Computed values

Formula & Space group & Case & Method & Remark & Result & lab value \\
\hline
Zr3Au & No. 123 & - & DFT (PBEsol) & - & volume per atom 20.8 A^3/atom & Zr3Au (Pm-3n): volume = 20.64 Å³/atom (diffraction) \\
Cs3Ca3SeI8 & No. 1 & pair in the close arrangement & DFT (r2SCAN) & - & calculated widest DOS gap near the Fermi level EF 2.228 eV; calculated energy of the lowest unoccupied state relative to the highest occupied state 2.228 eV & - \\
Mn2Cl2BrI & No. 8 & neutral Cl vacancy defect (site 1 of 2), periodic cell with 24 atoms & rVV10 & - & net magnetic moment of the simulation cell (spin only) 0.993 Bohr magnetons; maximum site-projected spin moment 4.481 Bohr magnetons & - \\
NaRhS2 & No. 164 & (11-20) face, t_film = 9.0 Å & hybrid DFT (HSE06) & - & VBM depth below vacuum 5.25 eV & - \\
L12 TiPd3 & - & Ag dopant on a Pd site, 1 out of 24 & DFT (LDA) & doubtful & DOS near EF (about ±0.4 eV) 1.126 states/eV per atom & - \\
hexagonal WSi2 & P6222 & As substituting for W, 1 in 9 & r2SCAN+rVV10 & - & substitution energy E_sub 4.75 eV & - \\
Ta3Pd & No. 223 & neutral Pd vacancy defect, 32-atom simulation cell, Pd-rich chemical potentials & hybrid DFT (HSE06) & doubtful: it includes the strain energy of another functional's geometry & energy of formation 4.41 eV & - \\
Ba2Y2SbAs & No. 63 & - & MACE-MPA-0 (machine-learned potential) & - & enthalpy of formation -0.87 eV per atom & - \\
Ag5Cu4 & I4/mmm & Ni substituting for Cu (8-fold site), 6.25% Ni & r2SCAN+rVV10 & - & DOS near EF (about ±0.4 eV) 0.315 states/eV per atom & - \\
lanthanum aluminum oxide & No. 74 & In dopant on an Al site, 1 out of 12 & SevenNet-0 (machine-learned potential) & - & substitution energy E_sub 5.14 eV & - \\
niobium digermanide & No. 181 & neutral Ge vacancy defect, periodic cell with 27 atoms & DFT (PBEsol) & - & DOS near EF (about ±0.4 eV) 0.385 states/eV per atom & - \\
Mn2TiSe4 & P-1 & - & DFT (r2SCAN) & - & DOS near EF (about ±0.4 eV) 0.359 states/eV per atom; near-EF spin polarization 70.68 %; maximum site-projected spin moment 4.283 Bohr magnetons & - \\
Ta5Ti3C8 & No. 160 & Nb dopant on a Ta site (site 3 of 5), doped with 20% niobium & DFT (r2SCAN) & - & DOS near EF (about ±0.4 eV) 0.282 states/eV per atom & - \\
ZrPt2S2Se4 & P3m1 & - & OFR2 & - & DOS near EF (about ±0.4 eV) 0.148 states/eV per atom & - \\
Sn2SO3 & No. 166 & - & DFT (PBEsol) & - & aggregate compressional wave velocity VP 5.105 km s⁻¹; vt (polycrystal) 2.932 km s⁻¹; θD^el 380.9 K & - \\
Ga & Cmcm & (110) surface, 10.5 Å film & MACE-MPA-0 (machine-learned potential) & - & surface energy 0.42 J m-2 & Ga (Cmce): mean surface energy = 0.77 J/m² (293 K) \\
Heusler ScPd2In & Fm-3m & Pt substituting for Pd, 1 in 16 & PBEsol+DMFT & - & largest long-lived d-shell local moment in the paramagnetic state 0.022 Bohr magnetons; max. instantaneous d moment 0.713 Bohr magnetons & - \\
Ge5S2Se2Te & No. 160 & (11-20) face, t_film = 7.8 Å & DFT (LDA) & - & VBM depth below vacuum 5.11 eV & - \\
Zr2MoAu & P4/mmm & - & optB88-vdW & doubtful: it includes the strain energy of another functional's geometry & enthalpy of formation -0.41 eV per atom & - \\
BaCaCdAs2 & Cmc21 & (100) surface, 4.4 Å film & hybrid DFT (HSE06) & - & VBM depth below vacuum 2.91 eV & - \\
Tl4InBr5 & No. 87 & - & GW (G0W0 from r2SCAN) & - & calculated lowest direct bandgap 3.166 eV & - \\
Zr4Ti3N7 & No. 2 & neutral Ti antisite on the Zr site (site 1 of 2), 28-atom supercell, referenced to the pure elements & AM05 & doubtful: it includes the strain energy of another functional's geometry & energy of formation 0.39 eV & - \\
SrAgCuSi2 & No. 119 & Pt dopant on an Ag site, 1 out of 5 & r2SCAN+SOC & doubtful: it includes the strain energy of another functional's geometry & substitution energy E_sub -1.77 eV & - \\
Y3Sc4N7 & No. 166 & Sr dopant on an Y site (site 1 of 2), 1 out of 9 & r2SCAN+D3(BJ) & - & substitution energy E_sub 3.97 eV & - \\
In6Al5GeP10Sb2 & No. 8 & distant dopant pair & DFT (PBEsol) & doubtful: the reference from which the result counts may be unsound & defect–defect interaction energy (negative if attractive) 0.196 eV & - \\
KFeSSe & P2 & neutral Fe vacancy (site 2 of 2), 48-atom cell, from the pure elements & r2SCAN+rVV10 & doubtful: it includes the strain energy of another functional's geometry & energy of formation 3.11 eV & - \\
LaInOSe2 & No. 39 & (110) face, t_film = 10.6 Å & DFT (PBEsol) & - & surface energy 0.61 J m-2 & - \\
Nb2Pt9Au & No. 123 & - & DFT (r2SCAN) & - & a 3.983 angstrom; unit cell dimension c 11.90 angstrom & - \\
Hf2Ti2GeSi7 & No. 5 & Zn dopant on a Ge site, 1 out of 4 & hybrid DFT (HSE06) & - & DOS near EF (about ±0.4 eV) 0.293 states/eV per atom & - \\
In5Cl3I2 & No. 12 & (010) face, t_film = 4.8 Å & hybrid DFT (HSE06) & - & calculated lowest direct bandgap 3.319 eV & - \\
ZrVS4 & No. 7 & (010) face, t_film = 18.1 Å & PBEsol+DMFT & - & calculated energy band gap 0.00 eV & - \\
CsPb2Cl5 & No. 71 & (100) face, t_film = 6.5 Å & r2SCAN+rVV10 & - & electron affinity 2.91 eV & - \\